Calculated properties

1. Zn2SiO5 [Imm2, orthorhombic], p-type carriers: HSE06 + spin-orbit coupling (remark: The holes are so heavy that they may hop rather than move in bands, which the calculation assumes) 900 K Seebeck coefficient when doped to 1e+18 carriers per cubic centimeter 794 uV/K, 900 K Seebeck coefficient when doped to 1e+19 carriers per cubic centimeter 596 uV/K, 900 K Seebeck coefficient when doped to 1e+20 carriers per cubic centimeter 396 uV/K, 900 K Seebeck coefficient when doped to 1e+21 carriers per cubic centimeter 190 uV/K
2. YSi3N5 [P212121]: r²SCAN average Y vibrational frequency ωav 149 1/cm, average Si vibrational frequency ωav 543 1/cm, average N vibrational frequency ωav 629 1/cm
3. Rb2GeSe3 [C2/m, monoclinic], conduction-band electrons: r²SCAN + spin-orbit coupling (S²σ/τ)_max at room temperature 4.6 ×10¹⁰ W/(m K² s), (S²σ/τ)_max at T = 600 K 11 ×10¹⁰ W/(m K² s), (S²σ/τ)_max at T = 900 K 15 ×10¹⁰ W/(m K² s)
4. Ca3B2N4 [Pnnm, orthorhombic]: r²SCAN 1D u_rms(Ca) at 0 K 0.051 Å, 1D u_rms(B) at 0 K 0.059 Å, 1D u_rms(N) at 0 K 0.065 Å
5. α-BiFeO3: PBEsol+U stiffness matrix element C11 234 GPa, stiffness matrix element C12 132 GPa, stiffness matrix element C13 63.5 GPa, stiffness matrix element C33 153 GPa, stiffness matrix element C44 44.5 GPa, stiffness matrix element C14 17.8 GPa [measured: C11 = 215 GPa (by acoustic pump-probe spectroscopy, on a single crystal), C44 = 40 GPa (by acoustic pump-probe spectroscopy, on a single crystal)]
6. SrIn2P2 [R-3m, rhombohedral]: r²SCAN and r²SCAN+rVV10 static relative permittivity 16.0
7. Mg2AsPO7 [Cm, monoclinic]: r²SCAN (remark: signs depend on the cell's orientation) second-order NLO tensor element d31 0.33 pm/V, second-order NLO tensor element d33 -0.32 pm/V, second-order NLO tensor element d32 0.28 pm/V, second-order NLO tensor element d13 -0.21 pm/V, second-order NLO tensor element d11 0.09 pm/V, second-order NLO tensor element d12 -0.01 pm/V
8. SrGa2O4 [P21/c, monoclinic]: r²SCAN phonon free energy Fph(50 K) 64 meV/atom, phonon free energy Fph(100 K) 62 meV/atom, phonon free energy Fph(200 K) 51 meV/atom, phonon free energy Fph(298 K) 32 meV/atom, phonon free energy Fph(600 K) -62 meV/atom, phonon free energy Fph(1000 K) -243 meV/atom
9. Ba4SeS3 [Cmmm, orthorhombic]: r²SCAN+rVV10 and r²SCAN strongest infrared line wavenumber 155 1/cm, integrated IR intensity (strongest peak) 609 km/mol, total integrated IR intensity 2615 km/mol, largest ωLO among the polar modes 246 1/cm
10. PdSn4 [Ccce, orthorhombic], 300 K: r²SCAN (remark: metallic, and in good metals electrons carry most of the heat; the lattice part leaves out scattering by electrons, so may be too high) electronic contribution to the thermal conductivity (WF law, PBEsol, 300 K) 32 W/(m K), κL,a 2.0 W/(m K), lattice thermal conductivity along [010] 0.98 W/(m K), c-axis phonon thermal conductivity kph 1.7 W/(m K)
11. Li2NbO3 [C2/m, monoclinic]: r²SCAN electronic contribution to the dielectric constant 5.14, ionic dielectric constant ε_ion 16.3, refr. index 2.27, birefringence 0.737, below-gap reflectance 0.150, optical polarizability 7.92 Å³ per formula unit
12. Ag2CuAsO4 [P1]: r²SCAN max. longitudinal piezo coefficient e 0.78 C/m², maximum longitudinal piezoelectric coefficient d33* 12.2 pC/N, maximum piezoelectric strain constant in shear 24.1 pC/N, hydrostatic d coefficient magnitude 3.5 pC/N, longitudinal g_max 114 mV m/N, (k_t²)_max 3.7 %